| formula | space group | case | functional | result | measured |
|---|---|---|---|---|---|
| ilmenite-type LiAsO3 | R-3 | - | HSE06 | theoretical smallest valence-to-conduction band gap at the same k-point 6.149 eV | - |
| hexagonal molybdenum(IV) telluride | - | +2% axial strain in the [11-20] direction | RS-DDH | theoretical smallest valence-to-conduction band gap at the same k-point 1.208 eV | unstrained MoTe2 (P63/mmc): smallest direct gap 1.06 eV (spectroscopic ellipsometry) |
| 3R-molybdenum(IV) sulfide | - | - | GW (G₀W₀@HSE06) | theoretical smallest valence-to-conduction band gap at the same k-point 2.394 eV | - |
| LiC2O2 | #12 | (010) in-plane biaxial strain of -1% | HSE06 | theoretical smallest valence-to-conduction band gap at the same k-point 4.088 eV; total energy per atom referenced to zero strain 0.692 meV per atom; average in-plane stress (tensile positive) -1.001 GPa | - |
| CsKAuP | #11 | under an applied pressure of 2 GPa | r2SCAN | theoretical smallest valence-to-conduction band gap at the same k-point 1.009 eV | - |
| alpha-cristobalite germanium oxide | #92 | (100) in-plane biaxial strain of -1% | PBEsol | theoretical smallest valence-to-conduction band gap at the same k-point 3.369 eV | unstrained GeO2 (rutile, P42/mnm): band gap 4.68 eV (10 K, optical absorption) |
| Be2C3 | Pnnm | - | LDA | theoretical smallest valence-to-conduction band gap at the same k-point 2.142 eV | - |
| YIn2SbTe6 | #6 | - | r2SCAN | theoretical smallest valence-to-conduction band gap at the same k-point 0.907 eV | - |